| formula | symmetry | theory | remark | net magnetization [Bohr magnetons per atom] | expt. |
|---|---|---|---|---|---|
| monoclinic EuK2SiSe5 | No. 14 | revPBE | - | 0.78 | - |
| spinel MnFe2O4 | Fd-3m | r2SCAN0 | - | 0.71 | saturation moment per atom = 0.657 μB (spinel) |
| RuO2 | Pa-3 | r2SCAN+D4 | in its own antiferromagnetic order | 0.00 | - |
| bixbyite Gd2O3 | - | rev-vdW-DF2 | - | 0.00 | - |
| cubic LaH2 | - | revTPSS | - | 0.00 | - |
| hexagonal close-packed Tm | - | r2SCAN0 | 4f moments left out | 0.70 | saturation moment per atom = 7.14 μB (low-temperature saturation magnetization) |
| triclinic FeGeO6H6 | No. 1 | optB86b-vdW | - | 0.29 | - |
| hexagonal Ti5Si3 | - | BLYP | - | 0.00 | - |
| orthorhombic MnGdO3 | - | DFT (PBEsol) | - | 0.60 | - |
| fcc Pd | - | RPBE | - | 0.30 | - |
| rutile-type CrO2 | - | optB86b-vdW | - | 0.67 | saturation moment per atom = 0.677 μB |
| pyrite-type RhSe2 | Pa-3 | DFT (PBEsol) | - | 0.00 | - |